Simulation summary

CdSiP2 (I-42d); HSE06+D3; formation energy -0.25 eV per atom; vs expt.: formation enthalpy = -0.2819 eV/atom
tetragonal zircon BiVO4; PBE, Reuss's bound, as under hydrostatic pressure; bulk modulus 103 GPa; vs expt.: BiVO4 (C2/c): bulk modulus = 150 GPa
Cr5Ge3 (I4/mcm); BEEF-vdW; volume 13.4 Å³ per atom
hexagonal YSi2; SCAN; volume 19.0 Å³ per atom; vs expt.: volume = 17.71 Å³/atom (diffraction)
Ga4SnSe7 (Pc); r²SCANh; computed band gap 2.64 eV; vs expt.: band gap = 2.55 eV (monoclinic, single crystal)
huntite-type YAl3(BO3)4; rVV10; computed band gap 5.33 eV; vs expt.: optical gap = 7.5 eV (ultraviolet transmission cutoff)
Li2WO3(TeO3) (P21/c); LDA; formation energy -2.15 eV per atom
C15 HfV2; vdW-DF3-opt2; spin moment of V 0.00 μB
ScMn2 Laves phase; r²SCAN; spin moment of Mn 3.38 μB
TbPO4 (I41/amd); vdW-DF2 (remark: without LO-TO splitting); highest zone-center phonon 959 cm⁻¹; vs expt.: highest zone-centre phonon = 1049 cm⁻¹ (zircon, single crystal, 298 K, highest Raman-active mode, B1g internal; 11 of 12 expected Raman modes observed, polarized Raman)
CsLu7Se11 (Cmce); revPBE; lattice constant a 16.270 Å; lattice constant b 14.099 Å; lattice constant c 19.879 Å; vs expt.: a = 15.849, b = 13.858, c = 19.509 Å (293 K, diffraction, on the paper's own axes)
BaB6 (Pm-3m); B3LYP; computed band gap 1.03 eV